Calculated properties

Crystal	Space group	Case	Method	Remark	Cell volume per atom [A^3/atom]	lab value
CsSrSb2As2	Pm, No. 6	-	r2SCAN	-	34	-
indium gallium aluminum phosphide InGa3Al2P6	P3m1, No. 156	-	GFN1-xTB (tight binding)	-	23	-
scandium indium gallium nitride Sc3In2GaN6	P3m1, No. 156	-	PBEsol	-	14	-
Ba6SiGeO2	Imm2, No. 44	external pressure of 2 GPa	r²SCAN+SOC	-	30	-
Ag2GaBTe3Se	P1, No. 1	-	PBEsol+D3	-	25	-
GaAl2P2As	P3m1, No. 156	under biaxial strain of +0.75% in the (0001) plane	r2SCAN	-	21	-
calcium platinum antimonide Ca2Pt3Sb	R-3m, No. 166	-	MACE-MPA-0 (machine-learned potential)	-	20	-
InGeGaTe3	I4mm, No. 107	under biaxial strain of +2% in the (100) plane	PET-OMat-S (machine-learned potential)	-	30	-
strontium chloride SrCl2	P-3m1, No. 164	-	LDA	-	29	SrCl2 (Fm-3m): volume 28.30 Å³/atom (diffraction)
cubic Heusler Mn3Ga	-	-	PBEsol	-	12	-
SrLaAuIn	F-43m	-	PET-MAD-S 1.6 (machine-learned potential)	-	29	-
zinc beryllium selenide ZnBeSe2	I-42d, No. 122	-	PET-MAD-S 1.6+D3(BJ) (machine-learned potential)	-	19	-
Sr2RuGaO6	Fm-3m	-	HSE06	not the ground state	12	-
intermetallic Zr4CdGa	I422, No. 97	+2% strain applied along the [110] axis	r²SCAN+SOC	-	22	-
intermetallic ZrTiAu8	P4/m, No. 83	-	BEEF-vdW	-	18	-
Sb2SSeTe	P21/m, No. 11	under biaxial strain of +3% in the (010) plane	r²SCAN+D3(BJ)	-	30	-